| crystal | space group | theory | bulk modulus [GPa] | experimental value |
|---|---|---|---|---|
| Ca5In2As6 (calcium indium arsenide) | Pbam | r²SCAN+rVV10 | 53 | - |
| Dy3MgMn4Si4 | P4mm | DFT (r2SCAN) | 81 | - |
| K2Ba2O3 (potassium barium oxide) | R-3m | DFT (r2SCAN) | 38 | - |
| TiWTc | Cmcm | DFT (r2SCAN) | 246 | - |
| intermetallic Pt5Ag7 | Pm | r²SCAN+D4 | 167 | - |
| Y3Si6N11 | P4bm | DFT (r2SCAN) | 153 | - |
| Ba6 O1 Sb3 | Cmc2_1 | r²SCAN+rVV10 | 25 | - |
| BaRh6B4 (barium rhodium boride) | P6/mmm | DFT (r2SCAN) | 188 | - |
| Zr2NiRu | Fm-3m | DFT (r2SCAN) | 162 | - |
| Ba2VCl6 | P21/c | DFT (r2SCAN) | 25 | - |
| Mg3 N1 Sb1 | Pm-3m | r²SCAN+rVV10 | 88 | - |
| Cu2 Mg1 S3 Se1 Si1 | Pmn2_1 | DFT (r2SCAN) | 76 | - |
| α-lithium hexahydroaluminate | - | r²SCAN+rVV10 | 38 | bulk modulus = 32 GPa (powder, synchrotron X-ray diffraction in a diamond anvil cell) |
| scandium metaphosphate | Cc | DFT (r2SCAN) | 49 | - |
| spinel copper cobalt sulfide | - | DFT (r2SCAN) | 124 | - |
| BiCrTeO6 | P-31c | DFT (r2SCAN) | 152 | - |
| Co1 O8 P2 Sr1 Zn1 | P-1 | r²SCAN+U | 89 | - |
| C1 Ga1 K2 O7 P1 | P2_1/m | DFT (r2SCAN) | 54 | - |
| CaV3O8 (calcium vanadium oxide) | C2/m | r²SCAN+U | 70 | - |
| MgCd2S3 (magnesium cadmium sulfide) | Cmc2_1 | r²SCAN+rVV10 | 62 | - |
| Os1 Sb1 Te1 | P2_1/c | r²SCAN+rVV10 | 132 | - |
| Ba3 C3 Ir1 N3 | P6_3/m | DFT (r2SCAN) | 55 | - |
| Ba3Au2Sn3 | Cmcm | DFT (PBEsol) | 45 | - |
| intermetallic PaSc2Fe | Cmcm | DFT (r2SCAN) | 73 | - |